First-principles data

W2NbS4Se2 (space group Cm) was studied in PBE+D3(BJ), where its ΔEf equals -0.90 eV/atom.
CuCoTa (space group Imma) was studied in EAM (force field) (remark: without LO-TO splitting), where its highest-frequency Γ mode without LO–TO splitting equals 405 cm^-1.
A nanosheet of SnS2 was studied in HSE06, where its E_vac − E_CBM equals 5.02 eV.
Within r²SCAN, TlSe-type InKS2 (on the lattice of TlInS2) is found to have a static dielectric constant κ of 8.6.
Within SevenNet-l3i5 (machine-learned potential), AlSc5N6 (space group C2/m) (+2% biaxial strain in the (001) plane, other dimensions held) is found to have a strain-induced change in total energy of 13.46 meV per atom and a direction-averaged in-plane stress σip (positive for tension) of 9.325 GPa.
Within revTPSS, SnPbCTe (space group R3m) (remark: doubtful) is found to have a DOS near EF (about ±0.2 eV) of 0.198 states/eV per atom.
CeNiSi2 (space group Cmcm) (-1% biaxial strain in the (001) plane) was studied in MACE-MPA-0 (machine-learned potential), where its strain-induced change in total energy equals 2.279 meV per atom and its direction-averaged in-plane stress σip (positive for tension) equals -2.165 GPa.
orthorhombic PtGe was studied in PBEsol, where its cell parameter a equals 5.739 angstrom, its b equals 3.715 angstrom, its c equals 6.065 angstrom, its crystal density equals 13.75 g/cm³, its ⟨dNN⟩ equals 2.486 angstrom and its minimum pair distance r_min around Pt sites equals 2.486 angstrom. In the lab, PtGe (Pnma) shows a = 5.719, b = 3.697, c = 6.084 Å (diffraction, on the paper's own axes).
DyNbS4 (space group I-4m2) (at 2 GPa) was studied in PBEsol, where its net magnetization equals 0.84 μB per atom.
Within PET-OMAD-S (machine-learned potential), AuAg9In2 (space group Cmmm) is found to have a B0 of 107 GPa.
NiCu7In4 (space group P-3m1) (at 16 GPa) was studied in r²SCAN, where its cell parameter a equals 4.178 angstrom, its c equals 10.46 angstrom, its crystal density equals 10.12 g/cm³, its ⟨dNN⟩ equals 2.542 angstrom, its shortest Cu–neighbor distance in the first coordination shell equals 2.513 angstrom and its longest Cu bond length in the first coordination shell equals 2.982 angstrom.
Within PBE, TlIn3SbBi3 (space group Amm2) is found to have a cell parameter a of 4.967 angstrom, a b of 10.01 angstrom, a c of 9.954 angstrom, a crystal density of 8.707 g/cm³, a ⟨dNN⟩ of 3.163 angstrom and a shortest Sb–neighbor distance in the first coordination shell of 3.192 angstrom.
Within HSE06, ordered Ge0.75Si0.25 (space group P-3m1) is found to have a calculated Eg^dir of 0.748 eV.
Within PBEsol, Mg2SeSO8 (space group Amm2) is found to have a mh* (harmonic average over directions) of 2.137 m0.
Within rev-vdW-DF2, wurtzite SiC is found to have a mh* (harmonic average over directions) of 0.715 m0. As measured, SiC (α, hexagonal, P63mc) has a hole mass of 1 m_e.
ZnCd4Se4Te (space group R3m) (-1% uniaxial strain along [0001]) was studied in HSEsol, where its calculated band-gap energy equals 0.67 eV.